Relaxed structures from a DFT study of interstitial Mn in HfSiO4 (I41/amd)

They can include metastable forms and reference structures, such as a clean host or a free molecule. Learned potentials proposed many of the starting structures, and made any amorphous part.

A periodic cell (Hf16MnO64Si16, charge -2, net moment 1 μB), relaxed in DD-RSH-CAM with forces of up to 0.22 eV/Å left:
97
Lattice="6.5812 -6.5812 5.9708 6.5812 6.5812 5.9708 -6.5812 -6.5812 5.9708" pbc="T T T"
Mn 1.638 0.057 1.495
O -1.177 -1.629 2.632
O 1.24 -1.72 2.673
Si 0.013 -1.623 3.723
Hf 3.271 1.635 3.735
O 3.313 -2.881 4.192
O 3.264 -0.465 4.234
O -0.023 -2.836 4.804
O 0.047 -0.431 4.81
Hf -0.102 -4.926 5.262
Si 3.293 -1.678 5.27
O 4.453 -4.916 5.607
O -2.215 -4.99 5.666
O 2.042 -4.933 5.669
O 2.085 1.593 5.724
O 4.504 1.628 5.651
O 2.084 -1.694 6.331
O 4.499 -1.662 6.335
Hf 6.506 4.873 6.649
Si -3.607 -4.962 6.676
Si 3.281 -4.929 6.709
Hf 6.581 -1.712 6.739
Hf -0.004 -1.641 6.705
Si 3.314 1.621 6.739
O 6.364 -6.203 6.95
O -0.037 -3.735 7.136
O 6.542 2.794 7.129
O -0.015 -6.14 7.158
O 6.573 -3.749 7.151
O 6.584 0.396 7.163
O 3.301 -6.139 7.78
O -3.289 -3.749 7.789
O 3.322 -3.734 7.802
O 3.334 0.418 7.807
O 3.313 2.851 7.788
O -3.09 -6.203 7.987
Hf 3.315 -8.211 8.199
Si 0.006 -4.93 8.229
Hf 3.291 -1.641 8.234
Si 6.575 1.611 8.224
Hf -3.221 -8.289 8.289
Si 6.886 -4.965 8.261
O -1.152 -8.242 8.644
O -1.213 -1.664 8.603
O 1.202 -1.696 8.607
O 1.245 -8.241 8.658
O 7.777 -1.656 8.662
O 5.368 -1.636 8.651
O 5.499 -4.989 9.273
O -1.168 -4.919 9.33
O 1.243 -4.933 9.27
O 5.377 1.646 9.31
O 7.783 1.648 9.288
O 7.792 -4.41 9.571
Si 0.035 -8.237 9.724
Hf 3.389 -4.924 9.675
Si -0.006 -1.679 9.668
Si 6.562 -1.626 9.731
Hf 9.86 1.617 9.715
Hf 3.271 1.709 9.712
O 3.431 -9.336 10.034
O 3.295 -6.976 10.129
O 3.309 -2.835 10.134
O 9.924 -2.848 10.122
O 3.238 -0.431 10.128
O 9.841 -0.447 10.122
O -0.027 -2.883 10.745
O 0.025 -0.467 10.705
O -0.058 -9.43 10.789
O 0.026 -7.029 10.787
O 6.572 -0.396 10.78
O 6.442 -2.758 10.873
Hf 0.019 -11.53 11.209
Si 3.307 -8.206 11.178
Hf 0.01 -4.964 11.196
Hf 6.598 -4.874 11.197
Si 9.831 -1.654 11.186
Si 3.273 -1.622 11.216
O 2.078 -10.975 11.336
O 2.086 -4.933 11.621
O 4.492 -4.935 11.6
O 2.091 -8.236 12.247
O 4.499 -8.217 12.259
O 2.047 -1.723 12.266
O 8.622 -1.658 12.252
O 11.019 -1.661 12.264
O 4.464 -1.628 12.306
Si 3.293 -4.97 12.686
Hf 6.554 -1.631 12.708
O 6.535 -6.163 13.102
O 6.556 -3.731 13.123
O 3.284 -6.185 13.746
O 3.327 -3.787 13.781
Hf 3.286 -8.293 14.172
Si 6.555 -4.961 14.172
O 7.785 -4.99 15.187
O 5.365 -4.955 15.259

A periodic cell (Hf16MnO64Si16, charge -3), relaxed in DD-RSH-CAM with forces of up to 0.11 eV/Å left:
97
Lattice="6.5812 -6.5812 5.9708 6.5812 6.5812 5.9708 -6.5812 -6.5812 5.9708" pbc="T T T"
Mn 1.642 0.077 1.497
O -1.175 -1.634 2.631
O 1.245 -1.654 2.667
Hf 3.103 1.573 3.568
Si 0.014 -1.605 3.72
O 3.308 -2.881 4.188
O 3.279 -0.481 4.208
O 0 -2.826 4.792
O 0.038 -0.423 4.815
Hf -0.084 -4.926 5.245
Si 3.297 -1.68 5.263
O -2.192 -5.009 5.623
O 4.478 -4.92 5.616
O 2.058 -4.932 5.676
O 2.065 1.547 5.708
O 4.524 1.611 5.678
O 2.089 -1.689 6.328
O 4.499 -1.668 6.336
Si -3.61 -4.976 6.606
Si 3.305 -4.932 6.708
Hf 6.588 -1.719 6.738
Hf -0.005 -1.637 6.7
Si 3.307 1.604 6.707
Hf 6.504 4.907 6.657
O 6.271 -6.232 7.045
O -0.041 -3.738 7.127
O 6.569 2.814 7.13
O -0.009 -6.143 7.154
O 6.601 -3.759 7.196
O 6.595 0.395 7.163
O -3.315 -3.759 7.745
O 3.296 -6.143 7.784
O 3.328 -3.738 7.812
O 3.332 0.411 7.796
O 3.289 2.839 7.766
O -2.987 -6.231 7.894
Hf 3.319 -8.212 8.186
Si -0.019 -4.932 8.23
Hf 3.291 -1.637 8.238
Si 6.6 1.62 8.212
Hf -3.218 -8.255 8.281
Si 6.898 -4.975 8.335
O -1.212 -1.668 8.602
O 1.197 -1.69 8.61
O -1.147 -8.28 8.656
O 1.249 -8.255 8.668
O 5.364 -1.648 8.655
O 7.77 -1.645 8.666
O 5.479 -5.007 9.316
O -1.192 -4.92 9.322
O 1.228 -4.931 9.263
O 7.795 1.65 9.292
O 5.392 1.657 9.288
O 7.709 -4.251 9.62
Si 0.041 -8.272 9.743
Hf 3.37 -4.927 9.694
Si -0.011 -1.68 9.676
Si 6.555 -1.63 9.74
Hf 9.902 1.614 9.726
Hf 3.293 1.726 9.677
O 3.489 -9.311 9.998
O 3.286 -6.969 10.136
O 9.905 -2.87 10.087
O 3.287 -2.826 10.146
O 9.847 -0.465 10.121
O 3.247 -0.423 10.123
O -0.022 -2.881 10.75
O 0.007 -0.48 10.73
O -0.037 -9.451 10.823
O 0.019 -7.046 10.787
O 6.582 -0.388 10.773
O 6.379 -2.729 10.911
Si 3.312 -8.211 11.17
Hf -0.034 -4.968 11.182
Hf 6.575 -4.856 11.233
Si 9.827 -1.69 11.166
Si 3.272 -1.605 11.219
O 2.161 -10.831 11.291
Hf 0.189 -11.59 11.374
O 2.071 -4.931 11.617
O 4.475 -4.925 11.622
O 2.097 -8.225 12.243
O 8.619 -1.673 12.242
O 4.503 -8.229 12.254
O 2.042 -1.656 12.272
O 11.014 -1.697 12.254
O 4.461 -1.634 12.307
Si 3.266 -4.961 12.697
Hf 6.548 -1.63 12.725
O 6.538 -6.17 13.113
O 6.58 -3.742 13.143
O 3.27 -6.187 13.746
O 3.296 -3.766 13.778
Hf 3.28 -8.3 14.169
Si 6.56 -4.976 14.202
O 5.339 -4.97 15.226
O 7.801 -5.033 15.203

A periodic cell (Hf16MnO64Si16, charge -1, net moment 2 μB), relaxed in HSE06 with forces of up to 0.16 eV/Å left:
97
Lattice="6.5812 -6.5812 5.9708 6.5812 6.5812 5.9708 -6.5812 -6.5812 5.9708" pbc="T T T"
O -1.184 -1.643 2.641
O 1.238 -1.708 2.689
Si 0.001 -1.665 3.743
Hf 3.34 1.626 3.727
O 3.319 -2.892 4.194
O 3.262 -0.456 4.218
O -0.025 -2.871 4.825
O 0.004 -0.441 4.8
Hf -0.101 -4.947 5.261
Si 3.283 -1.673 5.264
O 4.481 -4.939 5.631
O 4.503 1.633 5.648
O -2.192 -4.987 5.656
O 2.04 -4.945 5.658
O 2.067 1.635 5.666
O 2.063 -1.685 6.327
O 4.498 -1.642 6.333
Si -3.549 -4.971 6.694
Si 3.272 -4.929 6.711
Hf -0.011 -1.651 6.725
Hf 6.58 -1.638 6.715
Si 3.285 1.637 6.722
Hf 6.556 4.88 6.708
O 6.428 -6.144 7.146
O -0.038 -3.728 7.144
O 6.536 -3.689 7.116
O 6.551 2.824 7.141
O -0.012 -6.15 7.159
O 6.579 0.419 7.152
Mn -4.83 -6.513 7.524
O 3.296 -6.137 7.795
O -3.27 -3.736 7.803
O 3.287 -3.716 7.791
O 3.29 0.425 7.793
O 3.298 2.864 7.781
O -2.955 -6.197 7.965
Hf 3.32 -8.21 8.201
Si 0.001 -4.931 8.228
Si 6.605 -4.873 8.204
Hf 3.286 -1.634 8.232
Si 6.57 1.627 8.231
Hf -3.195 -8.299 8.272
O -1.142 -8.249 8.622
O 1.261 -8.224 8.647
O 1.2 -1.654 8.627
O 7.785 -1.656 8.625
O -1.218 -1.63 8.643
O 5.361 -1.633 8.648
O 1.234 -4.927 9.279
O 5.378 -4.894 9.28
O 5.361 1.637 9.309
O 7.783 1.642 9.296
O -1.163 -4.891 9.35
O 7.769 -4.873 9.358
Si 0.042 -8.213 9.707
Hf 3.305 -4.917 9.7
Si -0.001 -1.634 9.711
Si 6.579 -1.638 9.711
Hf 9.845 1.613 9.716
Hf 3.27 1.698 9.705
O 3.417 -9.361 10.046
O 3.301 -6.975 10.132
O 9.867 -2.87 10.129
O 3.299 -2.841 10.119
O 3.238 -0.422 10.136
O 9.851 -0.447 10.12
O -0.05 -9.415 10.774
O 0.02 -6.998 10.778
O -0.009 -2.855 10.779
O 6.582 -2.843 10.793
O 0.037 -0.424 10.788
O 6.577 -0.427 10.79
Hf 0.009 -11.481 11.147
Si 3.309 -8.212 11.182
Hf 0.008 -4.93 11.211
Hf 6.579 -4.929 11.197
Si 9.854 -1.655 11.193
Si 3.29 -1.634 11.212
O 2.056 -11.058 11.357
O 2.074 -4.927 11.626
O 4.496 -4.941 11.607
O 2.078 -8.238 12.24
O 4.505 -8.224 12.276
O 2.075 -1.763 12.28
O 4.514 -1.668 12.273
O 8.646 -1.643 12.27
O 11.063 -1.643 12.263
Si 3.293 -4.972 12.694
Hf 6.584 -1.644 12.692
O 6.533 -6.161 13.086
O 6.554 -3.728 13.095
O 3.276 -6.194 13.753
O 3.323 -3.786 13.793
Hf 3.286 -8.286 14.176
Si 6.545 -4.95 14.156
O 7.771 -4.97 15.19
O 5.357 -4.949 15.262

A periodic cell (Hf16MnO64Si16, net moment 3 μB), relaxed in HSE06 with forces of up to 0.16 eV/Å left:
97
Lattice="6.5812 -6.5812 5.9708 6.5812 6.5812 5.9708 -6.5812 -6.5812 5.9708" pbc="T T T"
O -1.171 -1.674 2.619
O 1.236 -1.65 2.653
Si 0.021 -1.658 3.721
Hf 3.311 1.627 3.734
O 3.31 -0.456 4.132
O 3.315 -2.875 4.153
O 0.013 -2.874 4.786
O 0.017 -0.456 4.808
Hf 0.016 -4.943 5.218
Si 3.307 -1.658 5.218
O 2.094 -4.954 5.633
O 4.523 -4.972 5.623
O -4.481 -4.948 5.636
O -2.057 -4.945 5.641
O 2.061 1.627 5.639
O 4.454 1.623 5.635
O 2.091 -1.651 6.287
O 4.498 -1.671 6.321
Si 3.312 -4.956 6.7
Si -3.271 -4.941 6.713
Hf 0.038 -1.651 6.717
Hf 6.558 -1.667 6.709
Si 3.264 1.632 6.717
Hf 6.607 4.927 6.71
O 0.003 -6.161 7.146
O 6.622 -6.158 7.117
O 0.011 -3.726 7.1
O 6.621 -3.734 7.127
O 6.597 0.419 7.124
O 6.575 2.859 7.165
O 3.344 -3.72 7.745
O -3.254 -6.156 7.785
O 3.317 -6.163 7.784
O -3.305 -3.721 7.781
O 3.287 0.424 7.793
O 3.289 2.85 7.785
Hf -3.293 -8.233 8.193
Hf 3.351 -8.247 8.204
Si 6.647 -4.951 8.194
Si -0.011 -4.917 8.194
Hf 3.301 -1.653 8.2
Si 6.6 1.623 8.211
O -1.222 -8.334 8.542
O -1.196 -1.651 8.648
O 5.393 -1.65 8.617
O 1.223 -1.64 8.607
O 7.812 -1.648 8.59
O 1.226 -8.193 8.717
O 1.213 -4.847 9.249
O 5.46 -4.96 9.278
O 7.851 -4.956 9.271
O -1.226 -4.895 9.26
O 5.386 1.611 9.285
O 7.816 1.624 9.28
Si -0.097 -8.324 9.678
Hf 3.393 -4.867 9.653
Si 6.613 -1.651 9.685
Si 0.027 -1.636 9.702
Hf 3.305 1.62 9.694
Hf 9.894 1.638 9.692
O 3.341 -9.493 10.109
O 3.619 -7.095 10.149
O 9.868 -2.862 10.12
O 3.288 -2.808 10.079
O 3.301 -0.418 10.113
O 9.875 -0.446 10.112
Mn 1.659 -6.549 10.406
O -0.293 -7.099 10.734
O -0.016 -9.497 10.774
O 6.622 -2.862 10.762
O 0.035 -2.813 10.803
O 0.027 -0.422 10.769
O 6.614 -0.446 10.771
Hf 0.024 -11.545 11.187
Si 3.418 -8.319 11.206
Hf 6.601 -4.954 11.179
Hf -0.06 -4.871 11.228
Si 9.876 -1.652 11.197
Si 3.3 -1.632 11.179
O 2.119 -4.864 11.624
O 4.558 -4.89 11.624
O 2.098 -8.19 12.166
O 4.523 -1.65 12.233
O 4.547 -8.332 12.34
O 11.096 -1.65 12.265
O 2.104 -1.637 12.274
O 8.677 -1.646 12.292
Si 3.339 -4.921 12.686
Hf 6.588 -1.655 12.661
O 6.585 -6.156 13.097
O 6.637 -3.72 13.102
O 3.326 -6.161 13.737
O 3.309 -3.728 13.779
Hf 3.32 -8.235 14.191
Si 6.601 -4.941 14.168
O 5.384 -4.945 15.238
O 7.809 -4.949 15.248

A periodic cell (Hf16MnO64Si16, net moment 3 μB), relaxed in DD-RSH-CAM with forces of up to 0.15 eV/Å left:
97
Lattice="6.5812 -6.5812 5.9708 6.5812 6.5812 5.9708 -6.5812 -6.5812 5.9708" pbc="T T T"
O -1.168 -1.656 2.637
O 1.23 -1.636 2.658
Si 0.028 -1.648 3.724
Hf 3.319 1.623 3.741
O 3.309 -0.471 4.14
O 3.317 -2.877 4.172
O 0.024 -2.862 4.769
O 0.021 -0.457 4.813
Hf 0.018 -4.935 5.196
Si 3.308 -1.663 5.23
O -2.062 -4.965 5.635
O -4.475 -4.941 5.649
O 4.474 1.59 5.626
O 4.508 -5.015 5.654
O 2.093 -4.928 5.666
O 2.084 1.627 5.652
O 2.098 -1.661 6.296
O 4.504 -1.651 6.317
Si 3.305 -4.963 6.735
Si -3.264 -4.945 6.716
Hf 6.577 -1.672 6.734
Hf 0.022 -1.629 6.705
Si 3.298 1.611 6.709
Hf 6.614 4.915 6.706
O -0.094 -3.699 7.033
O 6.631 -6.166 7.135
O 6.627 0.422 7.12
O 0.047 -6.139 7.203
O 6.619 -3.75 7.157
O 6.635 2.861 7.18
O -3.254 -6.151 7.79
O 3.242 -6.175 7.814
O -3.268 -3.732 7.783
O 3.405 -3.725 7.765
O 3.296 0.421 7.794
O 3.324 2.824 7.778
Hf 3.387 -8.294 8.184
Hf -3.301 -8.237 8.206
Si 6.654 -4.964 8.213
Si -0.048 -4.828 8.158
Hf 3.3 -1.649 8.207
Si 6.622 1.62 8.203
O -1.234 -8.345 8.577
O 7.806 -1.654 8.623
O -1.194 -1.649 8.636
O 1.211 -1.644 8.607
O 5.399 -1.638 8.633
O 1.184 -8.316 8.7
O 1.2 -4.6 9.147
O 5.481 -4.994 9.301
O 7.858 -4.956 9.281
O -1.209 -4.919 9.264
O 5.407 1.615 9.273
O 7.815 1.611 9.294
Si -0.12 -8.417 9.708
Mn 1.539 -6.488 9.671
Hf 3.428 -4.796 9.731
Si 0.019 -1.644 9.696
Si 6.606 -1.647 9.704
Hf 3.311 1.625 9.697
Hf 9.896 1.629 9.713
O 3.341 -9.478 10.116
O 3.427 -7.089 10.142
O 9.88 -2.865 10.127
O 3.295 -2.753 10.101
O 9.872 -0.457 10.126
O 3.297 -0.396 10.128
O -0.144 -7.169 10.741
O -0.052 -9.555 10.808
O 6.608 -2.854 10.777
O -0.004 -2.805 10.808
O 6.61 -0.452 10.794
O 0.032 -0.438 10.765
Hf 0.02 -11.58 11.22
Si 3.352 -8.298 11.212
Hf -0.002 -4.884 11.19
Hf 6.617 -4.947 11.194
Si 9.875 -1.661 11.199
Si 3.303 -1.592 11.199
O 2.156 -4.864 11.612
O 4.57 -4.89 11.659
O 2.09 -8.245 12.22
O 4.523 -8.265 12.302
O 8.683 -1.668 12.296
O 11.09 -1.655 12.271
O 2.109 -1.625 12.281
O 4.516 -1.625 12.255
Si 3.33 -4.921 12.698
Hf 6.582 -1.663 12.67
O 6.6 -6.145 13.104
O 6.626 -3.73 13.114
O 3.314 -6.152 13.751
O 3.315 -3.736 13.795
Hf 3.31 -8.236 14.189
Si 6.604 -4.944 14.182
O 5.393 -4.961 15.25
O 7.809 -4.945 15.254

A periodic cell (Hf16MnO64Si16, charge -1, net moment 2 μB), relaxed in DD-RSH-CAM with forces of up to 0.16 eV/Å left:
97
Lattice="6.5812 -6.5812 5.9708 6.5812 6.5812 5.9708 -6.5812 -6.5812 5.9708" pbc="T T T"
Mn 1.707 -0.021 1.661
O 1.188 -1.782 2.733
O -1.226 -1.664 2.672
Hf 3.369 1.645 3.739
Si -0.036 -1.695 3.757
O 3.33 -2.885 4.214
O 3.286 -0.445 4.189
O -0.023 -0.454 4.796
O -0.056 -2.872 4.857
Si 3.285 -1.65 5.25
Hf -0.061 -4.949 5.251
O -4.509 -4.656 5.451
O -2.145 -4.941 5.635
O 4.467 -4.93 5.625
O 2.074 1.64 5.628
O 2.054 -4.946 5.663
O 4.494 1.641 5.655
O 2.07 -1.658 6.309
O 4.49 -1.622 6.324
Si -3.398 -4.945 6.716
Si 3.276 -4.925 6.715
Hf -0.011 -1.652 6.727
Hf 6.581 -1.617 6.711
Si 3.271 1.643 6.713
Hf 6.519 4.857 6.701
O 6.542 -3.65 7.137
O 6.59 2.783 7.13
O 0.001 -6.132 7.15
O 6.372 -6.043 7.157
O -0.025 -3.728 7.158
O 6.578 0.413 7.162
O 3.292 -6.118 7.806
O -3.297 -3.712 7.801
O 3.288 -3.714 7.782
O 3.269 0.441 7.785
O 3.277 2.859 7.772
O -2.897 -6.089 7.896
Hf 3.311 -8.21 8.198
Si 0.001 -4.93 8.227
Si 6.489 -4.823 8.215
Hf 3.29 -1.63 8.224
Si 6.577 1.619 8.232
Hf -3.159 -8.355 8.271
O -1.095 -8.198 8.621
O -1.203 -1.629 8.639
O 1.203 -1.637 8.624
O 5.37 -1.634 8.649
O 7.782 -1.638 8.626
O 1.274 -8.214 8.652
O 7.764 -5.001 9.224
O 1.222 -4.934 9.278
O 5.348 -4.838 9.335
O 5.365 1.642 9.293
O 7.764 1.615 9.321
O -1.152 -4.879 9.355
Si 0.066 -8.201 9.711
Hf 3.273 -4.926 9.711
Si 0.009 -1.624 9.708
Si 6.584 -1.647 9.708
Hf 9.839 1.622 9.715
Hf 3.27 1.682 9.701
O 3.351 -9.385 10.074
O 3.31 -6.992 10.137
O 9.864 -2.857 10.13
O 3.297 -2.849 10.106
O 3.287 -0.437 10.137
O 9.841 -0.448 10.114
O -0.015 -9.408 10.769
O 0.035 -6.999 10.786
O 0.007 -2.851 10.754
O 6.623 -2.869 10.757
O 0.021 -0.414 10.773
O 6.569 -0.449 10.79
Hf -0.019 -11.482 11.146
Si 3.303 -8.22 11.187
Hf 0.011 -4.921 11.219
Hf 6.57 -4.942 11.202
Si 3.325 -1.659 11.199
Si 9.833 -1.643 11.192
O 2.085 -4.958 11.606
O 4.49 -4.948 11.635
O 2.083 -8.233 12.246
O 4.556 -1.707 12.239
O 4.494 -8.23 12.276
O 2.136 -1.705 12.274
O 8.629 -1.64 12.259
O 11.011 -1.606 12.27
Si 3.277 -4.99 12.696
Hf 6.591 -1.64 12.699
O 6.548 -6.145 13.085
O 6.563 -3.733 13.089
O 3.272 -6.204 13.75
O 3.254 -3.831 13.798
Hf 3.286 -8.256 14.179
Si 6.55 -4.94 14.156
O 5.356 -4.937 15.244
O 7.759 -4.942 15.203
